Computed values

Within DFT-PBEsol, CuRh2O4 (Fd-3m) (at 6 GPa) is found to have a calculated Eg of 0.0 eV. Ga2NP (P3m1, trigonal) (under an applied pressure of 2.5 GPa) was studied in DFT-PBE, where its calculated Eg equals 0.0 eV. Within DFT (r2SCAN), double perovskite MgBa2TeO6 is found to have a calculated Eg of 2.9 eV. ordered GeS0.5Te0.5 (Pm, monoclinic) (+1.6% biaxial strain parallel to (001)) was studied in DFT (LDA) (remark: doubtful: the gap is so narrow that the bands may be crossed or inverted), where its calculated Eg equals 0.1 eV. Within DFT-PBEsol, NiPdGe2 (Pmn21, orthorhombic) (-3% biaxial strain parallel to (001)) is found to have a calculated Eg of 0.0 eV. Sr2AsF (P4/mmm) (-1% biaxial strain in the (001) plane) was studied in DFT (LDA), where its calculated Eg equals 0.0 eV. Within DFT-PBEsol, double perovskite Ba2NiMoO6 (Fm-3m, cubic) (under an applied pressure of 4.5 GPa) is found to have a calculated Eg of 0.8 eV. Within DFT-PBE, Hf2N2O (Cm) is found to have a calculated Eg of 1.9 eV. BaBeS4 (P21/c, monoclinic) was studied in HSE06@PBE, where its calculated Eg equals 1.6 eV. MnTe (I-4m2) was studied in hybrid DFT (HSE06), where its calculated Eg equals 2.7 eV. In the lab, MnTe (NiAs type, P63/mmc) shows a band gap of 1.27 eV. Within PBE0@PBE, CdZnSSe (P3m1) is found to have a calculated Eg of 2.2 eV. Experiment gives Cd0.5Zn0.5S0.5Se0.5 (wurtzite, P63mc) a band gap of 2.43 eV (film, 300 K, optical transmission). Within DFT (r2SCAN), B2 CoAl (Pm-3m) (+2.25% uniaxial strain along [001], other dimensions held) is found to have a calculated Eg of 0.0 eV. Experiment gives unstrained CoAl (Pm-3m) a band gap of 0 eV (metallic, no gap). Mo6SnAs (Pm-3, cubic) was studied in revTPSS, where its calculated Eg equals 0.0 eV. cubic perovskite BaTiO3 was studied in mBJ, where its calculated Eg equals 2.6 eV. Experimentally, it has a band gap of 3.41 eV (thermal gap from high-temperature equilibrium conductivity (above 600 C), conductivity minimum vs PO2). BaSc2ZrS4 (C2/m, monoclinic) was studied in TPSS, where its calculated Eg equals 0.0 eV. Within DFT-PBE, Ca2AuAs (Fm-3m) (-3% biaxial strain in the (110) plane) (remark: doubtful: so small a gap may close between the k-points) is found to have a calculated Eg of 0.0 eV. SrTiNi2As2 (R3m) was studied in vdW-DF-cx, where its calculated Eg equals 0.0 eV. Within GW (G0W0@PBE), CaF2 (Fm-3m, cubic) (+1.5% uniaxial deformation along [110]) is found to have a calculated Eg of 10.5 eV. In experiments on unstrained CaF2 (fluorite, Fm-3m), the band gap is 12.2 eV (low temperature). Within mBJ, GaAl4As5 (Cm) (-2% uniaxial strain along [001]) is found to have a calculated Eg of 2.0 eV. GeSc2SeTe3 (Imm2, orthorhombic) (+4.5% biaxial strain parallel to (100)) was studied in DFT (r2SCAN), where its calculated Eg equals 0.5 eV. Within DFT (r2SCAN), ordered CdS0.6Te0.4 (R3m, rhombohedral) is found to have a calculated Eg of 0.4 eV. As measured, CdS0.6Te0.4 (alloy) has an optical gap of 1.54 eV (film, direct allowed transition, Tauc plot). SiO2 (I41/amd, tetragonal) was studied in hybrid DFT (HSE06), where its calculated Eg equals 8.1 eV. As measured, SiO2 (hexagonal, P3121) has a band gap of 8.9 eV (direct). Within HSE06@PBE, GaAl3N2P2 (Pm) is found to have a calculated Eg of 1.5 eV. Within vdW-DF-C09, WTaSe2Te2 (P-6m2, hexagonal) is found to have a calculated Eg of 0.0 eV. Within revPBE, ordered Sc0.5Ga0.5N (P3m1, trigonal) is found to have a calculated Eg of 2.1 eV. rock-salt NaCl (Fm-3m) was studied in HSE06@PBE, where its calculated Eg equals 6.5 eV. Experiment gives it a band gap of 8.5 eV (NaCl type). HfSSe (P3m1, trigonal) was studied in hybrid DFT (HSE06) (remark: doubtful: the step to a band edge, which was taken from another method's bands, may not hold here), where its calculated Eg equals 1.3 eV. LaInN2 (P4/mmm) was studied in DFT (LDA), where its calculated Eg equals 0.0 eV. Within DFT-PBE, ordered Ge1.5Sn1.5N4 (Imm2, orthorhombic) is found to have a calculated Eg of 0.2 eV. Within DFT-PBEsol, Ga2AlInO6 (R3, rhombohedral) is found to have a calculated Eg of 2.6 eV. Within DFT (LDA), ordered In0.5Ga0.5As (P-4m2, tetragonal) (lattice fixed to that of InGaP2) (remark: doubtful: the gap is so narrow that the bands may be crossed or inverted) is found to have a calculated Eg of 0.1 eV. As measured, In0.5Ga0.5As (alloy, F-43m) has a band gap of 0.72 eV (polycrystal, 300 K, direct, n = 5e16 to 2.5e18 cm-3, photoconductivity). w-BN (P63mc) (+1.5% biaxial strain in the (0001) plane) was studied in PBE0@PBE, where its calculated Eg equals 7.4 eV. In experiments on unstrained BN (phase not stated), the band gap is 6.0 eV (indirect).